First-principles data

r²SCAN gives SnGe2SiS8 (P-4) (remark: doubtful) a hole mass (harmonic mean over directions) of 1.520 m_e.
GGA-PBEsol gives LaLuS3 (Pnma) an electron effective mass of 0.99 m_e.
SevenNet-l3i5 (machine-learned potential) gives RhAl₈ (I4/mmm) a formation energy of -0.22 eV/atom.
HSE gives the (11-20) face of InAl₃PAs₃ (P3m1) (8.1 Å film) an ionization potential of 5.83 eV.
HSE predicts that the (010) face of strontium orthogermanate (Sr₂GeO₄) (Fddd) (13.0 Å film) has an ionization potential of 6.25 eV.
GGA-PBEsol gives the (110) face of Sr₂InSn (Fm-3m) (11.3 Å film) (remark: doubtful) a density of states within about 0.2 eV of the Fermi level of 0.609 states/eV per atom.
r²SCAN gives a neutral Va_In center in Zr₃InC (Pm-3m) (40-atom cell, from the pure elements) a formation energy of 3.98 eV.
PET-MAD-S 1.6 (machine-learned potential) gives an In_Sb center in BaSbAs₂ (C2/m) (1 in 8) a substitution energy of 0.18 eV.
HSE predicts that the (100) face of Cs₂SnCl₄Br₂ (I4/mmm) (15.0 Å film) has a mean distance to the nearest neighbour of 2.764 Å, a distance between the film's outermost nuclei of 14.89 Å and a shortest distance between two atoms of 2.428 Å.
HSE predicts that a neutral Va_O center (3-fold site) in ZnBi₂MnO₆ (R3) (30-atom cell) has a largest shift of a host atom of 0.240 Å.
DFT-LDA predicts that CsRb₂Ag₃P₂ (R-3m) has an electron effective mass of 0.26 m_e.
BEEF-vdW gives In substituting for Ga (4-fold site) in Ca2Ag4ZnGa3 (C222) (1 in 9) (remark: doubtful: it includes the strain energy of another functional's geometry) a substitution energy of 0.06 eV.
optB86b-vdW predicts that a Ni_V center in B2 VRu (1 in 16) (remark: doubtful: it includes the strain energy of another functional's geometry) has a substitution energy of -0.43 eV.
GGA-PBEsol predicts that Ga₂AlAs₃ (Cc) has a longitudinal speed of sound in a polycrystal of 5.119 km/s, a transverse speed of sound in a polycrystal of 2.931 km/s and an elastic Debye temperature of 342.3 K.
r²SCAN gives an In_Ge center (site 4 of 5) in SnGe₅Te₆ (Cm) (1 in 15) a substitution energy of -0.44 eV.
HSE gives Li8SnGeO8 (Amm2) a calculated band gap of 5.01 eV.
MACE-MPA-0 (machine-learned potential) predicts that the (100) face of SrCaHgAs₂ (Cmc2₁) (8.7 Å film) has a surface energy of 0.78 J/m2.
SG4 predicts that a neutral Va_Zr center (15-fold site) in Zr₂PdGe₂ (C2/m) (30-atom cell) has a density of states within about 0.4 eV of the Fermi level of 0.524 states/eV per atom.
GGA-PBEsol predicts that a neutral Znᵢ center in Ba₂AgZn₃ (Fmmm) (24-atom cell) has a largest shift of a host atom of 0.914 Å.
DD-RSH-CAM gives Ca substituting for Te (3-fold site) in Ga2Te5 (I4/m) (1 in 20) a calculated widest gap near the Fermi level of 1.430 eV and a calculated gap between filled and empty levels of 1.430 eV. When Ga2Te5 (I4/m) is measured, the smallest direct gap is 1.36 eV (film, optical absorption corrected for scattering).
HSE gives the (10-10) face of Ba₆NiCu (P-31c) (13.2 Å film) a calculated band gap of 0.00 eV.
HSE predicts that the (010) face of Sr₂CaGa₂Ge₂ (Immm) (9.2 Å film) has a calculated band gap of 0.00 eV.
GGA-PBEsol gives LiScPdGe (F-43m) a volume of 15.0 Å³/atom.
GGA-PBEsol gives NiCu₂Zn₃ (P4/mmm) a density of states within about 0.2 eV of the Fermi level of 0.352 states/eV per atom.